Computed values

trigonal SrMgAg2Sn2 (P-3m1) / r2SCAN / bare conduction-electron plasma energy E_p: 4.66 eV / minimum unscreened plasma energy over polarizations: 4.10 eV / lowest bulk plasmon energy: 11.23 eV / absorptance averaged over the solar spectrum in the opaque limit: 46 % / fraction of daylight transmitted by a 10-nm-thick film: 37 % / hyperbolic bandwidth: 0.00 eV
hexagonal Yb2Pb (P63/mmc) / r2SCAN / elastic tensor component C11: 80.5 GPa / elastic tensor component C12: 41.0 GPa / elastic tensor component C13: 15.5 GPa / elastic tensor component C33: 71.4 GPa / elastic tensor component C44: 29.9 GPa
orthorhombic Na2UMo2O10 (P212121) / r2SCAN / mean atomic volume: 16 Å3/atom; vs lab value: volume = 16.39 Å³/atom (diffraction)
tetragonal TaNi2Rh (P4/mmm) / r2SCAN / G-modulus: 124 GPa / Young's modulus: 321 GPa / Poisson's ratio ν: 0.29 / density: 12.9 g cm⁻³ / bulk modulus (K): 255 GPa / universal anisotropy index A^U: 0.32
monoclinic Ag3(AsF6)Cl2 (C2/m) / r2SCAN / Cl quadrupolar coupling magnitude: 15.5 MHz / highest pure quadrupole resonance frequency of chlorine: 8.13 MHz
orthorhombic Pt2AuIn2 (Immm) / r2SCAN / total DOS at the Fermi energy calculated with SOC: 0.35 per eV per atom
Fr2SnSeS2 (C2/m) / r2SCAN+rVV10 / occupation n_5s per Sn atom: 1.2 / VBM-referenced center of mass of the occupied Sn 5s partial DOS: -7.76 eV / occupation n_5p per Sn atom: 2.0 / occupation n_4p per Se atom: 4.9 / VBM-referenced center of mass of the occupied Se 4p partial DOS: -0.77 eV / occupation n_3p per S atom: 4.9
Au5Si2Bi2 (P-1) / r2SCAN / bare conduction-electron plasma energy E_p: 4.59 eV / minimum unscreened plasma energy over polarizations: 3.74 eV / lowest bulk plasmon energy: 10.54 eV / negative of the ratio of the real to the imaginary part of the permittivity at 633 nm: 0.38 / absorptance averaged over the solar spectrum in the opaque limit: 35 % / fraction of daylight transmitted by a 10-nm-thick film: 20 %
monoclinic Y4Mg3Ru2 (P2/m) / r2SCAN (remark: metallic, and in good metals electrons carry most of the heat) / Pugh's ratio B/G: 2.02 / longitudinal sound velocity: 4.24 km s⁻¹ / transverse sound velocity: 2.32 km s⁻¹ / mean sound velocity v_m: 2.58 km s⁻¹ / Debye temp.: 263 K / amorphous limit of the lattice thermal conductivity: 0.58 W/m-K
orthorhombic CrGeTe4 (Imma) / r2SCAN+rVV10 / N(E_F): 0.55 per eV per atom
La3Pd3Bi4 (I-43d) / r2SCAN+rVV10 / Pd quadrupolar coupling magnitude: 51.7 MHz / highest pure quadrupole resonance frequency of palladium: 15.5 MHz / principal component of the electric field gradient at the bismuth site: -36.1 ×10²¹ V/m² / η_Q(Bi): 0.00 / Bi quadrupolar coupling magnitude: 369 MHz / highest pure quadrupole resonance frequency of bismuth: 61.5 MHz
monoclinic Na2ScMoO4 (P2/m) / r2SCAN+U / magnetic moment per atom: 0.0 μB/atom
hexagonal ZrPdAl (P-62m) / r2SCAN / abs. cross section per particle volume (small sphere in water, 400–700 nm): 14 μm²/μm³ / abs. cross section per particle volume (small sphere in water, 700–1350 nm): 3.7 μm²/μm³
rhombohedral Sc2HfVO6 (R3) / HSE06 / magnitude of the largest V magnetic moment within atomic spheres: 2.23 μB
tetragonal Y2RhIn8 (P4/mmm) / r2SCAN / Im ε_inter at ħω = 3 eV: 12 / Im ε_inter at ħω = 5 eV: 7.1
Rb2PbSb2 (C2/m) / r2SCAN+rVV10 / average Bader volume per Rb atom: 30.5 Å3 / average Bader volume per Pb atom: 37.5 Å3 / average Bader volume per Sb atom: 47.1 Å3
Ca2AgUS5 (Cmc21) / HSE06 / computed direct gap E_g^dir: 1.84 eV
tetragonal CrNi2Pt (P4/mmm) / r2SCAN / reflectivity at 450 nm: 66 % / reflectivity at 550 nm: 71 % / reflectivity at 633 nm: 68 % / reflectivity at 650 nm: 68 %
LiBa4U3O12 (Im-3m) / r2SCAN+U / shortest U–O distance: 2.04 Å / shortest Li–O distance: 2.32 Å / shortest Ba–O distance: 3.08 Å
BaCa2LaRu (P4/mmm) / r2SCAN / shortest La–Ru distance: 2.61 Å / shortest Ca–Ru distance: 2.99 Å / shortest Ba–Ca distance: 3.97 Å
cubic MgTiPd2 (Fm-3m) / r2SCAN / formation energy per atom: -0.6 eV per atom
tetragonal Sc2ZrRu5B2 (P4/mbm) / r2SCAN / formation energy per atom: -0.6 eV per atom
monoclinic Y2CoSi2 (C2/m) / r2SCAN (remark: metallic, and in good metals electrons carry most of the heat) / Pugh's ratio B/G: 1.42 / longitudinal sound velocity: 6.10 km s⁻¹ / transverse sound velocity: 3.67 km s⁻¹ / mean sound velocity v_m: 4.06 km s⁻¹ / Debye temp.: 454 K / amorphous limit of the lattice thermal conductivity: 1.1 W/m-K
triclinic C16H12O5S (P-1) / r2SCAN+rVV10 / hole mass 6° off the c-axis: 2.6 m0 / hole effective mass at 12° from the normal to the bc plane: 4.3 m0
monoclinic Au6AlGe2 (C2/m) / r2SCAN / product of resistivity and electron mean free path along the least favourable axis: 15.1 ×10⁻¹⁶ Ω m²
rhombohedral BaNp6F25 (R-3m) / r2SCAN+U / site-projected magnetic moment of Np: 2.78 μB
trigonal Ag2Zn (P-3m1) / r2SCAN / mean imaginary dielectric constant ε₂ due to interband transitions at wavelengths of 800 to 2500 nm: 2.7
orthorhombic Pu3Co (Cmcm) / r2SCAN / real part of the dielectric constant at a wavelength of 633 nm: -5.0 / imaginary permittivity ε″ at 633 nm: 27
monoclinic Ba3La2UAs6 (C2/m) / r2SCAN+rVV10 / ΔE(VB1–VB2): 0.09 eV
Cs3AuO (P63/mmc) / r2SCAN+rVV10 / pressure coefficient of the band gap dE_g/dP: -17.8 meV/GPa / computed dE_g/d ln V: 0.26 eV / computed volume deformation potential of the minimum direct band gap: 0.24 eV / bulk modulus (K): 14.5 GPa
hexagonal La3CoSiS7 (P63) / r2SCAN / maximum spin moment within an atomic sphere: 1.87 μB / average spin splitting within 1 eV below the valence band maximum: 0.003 eV / mean spin splitting ⟨ΔE_s⟩ of the empty bands (lowest 1 eV): 0.006 eV / min E(other magnetic orders) − min E(altermagnetic orders): 0.0 meV per magnetic atom
monoclinic Sr2PtCu (P21/m) / r2SCAN / elastic tensor component C11: 61.9 GPa / elastic tensor component C12: 31.9 GPa / elastic tensor component C13: 24.7 GPa / elastic tensor component C22: 76.3 GPa / elastic tensor component C23: 29.1 GPa / elastic tensor component C33: 68.2 GPa